At the r²SCAN with HSE06 band edges level, a Zr atom occupying an Y lattice site in tetragonal Y₂Hf₂O₅Se₂ (No. 139) (growth conditions giving the lowest defect formation energy) shows an E_f(q = +1, EF = E_VBM) of -0.69 eV, an E_f(q = 0, EF = E_VBM) of 1.50 eV and an E_f(q = -1, EF = E_VBM) of 4.39 eV. At the r²SCAN with HSE06 band edges level, Mg vacancy in Mg2Mo3O8 (P63mc) (site 2b at 1/3 2/3 0, in the growth that favours it most) shows an E_f(q = -1, EF = E_VBM) of 3.60 eV and an E_f(q = -2, EF = E_VBM) of 4.50 eV. According to r2SCAN, the (101) surface of tetragonal Sr₅Si₃ (No. 140) (outermost layer Sr, subsurface Si, Sr, Si, Sr and Si) has a work function Φ of 2.97 eV. At the r²SCAN+U level, the (001) surface of Cs2CoO3 (Cmce) (ending in CsO over CsO and Co, from the bulk band edges) shows a CBM depth below vacuum of 2.39 eV. According to r²SCAN+rVV10, IrAsS4 (C2/m) has a monolayer electron affinity of 5.28 eV, a layer thickness d (between outermost atomic centres) of 2.68 Å, a centre-to-centre layer separation in the crystal of 5.52 Å and a shortest distance between atoms in adjacent layers of 3.49 Å. At the r²SCAN with HSE06 band edges level, Bi vacancy in BiRhSe (P213) (in the growth that favours it most) shows a formation energy (EF = Eg/2) of 2.50 eV. According to r2SCAN, the (10-10) surface of trigonal Mg₂SeS (No. 156) (outermost layer MgS, subsurface MgSe, from the bulk band edges) has a CBM depth below vacuum of 2.74 eV. According to HSE06, the (100) surface of ZnTe (outermost layer half a plane of Zn, subsurface Te, from the bulk band edges) has a CBM depth below vacuum of 3.07 eV. In experiments on ZnTe (F-43m), the electron affinity is 3.53 eV. At the r²SCAN+rVV10 with HSE06 band edges level, a Pd self-interstitial in monoclinic PdSeO₃ (No. 12) shows a free-to-bound emission linewidth at 300 K (electron capture in charge state +1) of 0.35 eV. At the r2SCAN level, the Ge–Mg complex (Ge_Ga–Mg_Ga) in β-Ga₂O₃ shows a (+1/0) charge transition level above the VBM of -0.07 eV. At the r²SCAN on a learned potential's paths level, Zn vacancy (V_Zn) diffusion in orthorhombic Sr₂NiZn₃ (No. 25) (path: the easiest) shows a diffusion energy barrier of 0.70 eV. According to HSE06, N vacancy in GaAl7N8 (Cm) (site 4b at 0.15 0.25 0.17) (remark: further charges may be stable) has a (+3/+1) charge transition level above the VBM of 0.75 eV, a (+3/+1) charge transition level below the CBM of 4.48 eV, a (+1/0) charge transition level above the VBM of 4.01 eV, a (+1/0) charge transition level below the CBM of 1.22 eV, a (0/-1) charge transition level above the VBM of 4.45 eV and a (0/-1) charge transition level below the CBM of 0.77 eV. At the r2SCAN level, the (112) surface of tetragonal CaAuZnSi₂ (No. 119) (outermost layer Si, subsurface CaAuZn) shows a work function Φ of 4.37 eV. According to r²SCAN+rVV10 with HSE06 band edges, a Mo monovacancy in bulk Janus 3R-MoSeS (remark: further charges may be stable) has an E_ZPL (hole capture, initial charge -2) of 0.73 eV, a dFC (hole capture, initial charge state -2) of 0.06 eV, a luminescence band maximum for radiative capture of a hole by the defect with charge -2 of 0.67 eV and a luminescence band width at 300 K for capture of a hole by the defect with charge -2 of 0.13 eV. At the r2SCAN level, the (0001) surface of NiAs-type NiBi (outermost layer Bi, subsurface Ni and, on the other side, outermost layer Ni, subsurface Bi) shows an average surface energy of 1.10 J/m² and an average isotropic surface stress (positive = tensile) of 1.4 N/m. According to r²SCAN+rVV10, the (210) surface of rock salt SrSe (outermost layer half a plane of SrSe, subsurface SrSe) has a surface energy γ of 0.79 J/m².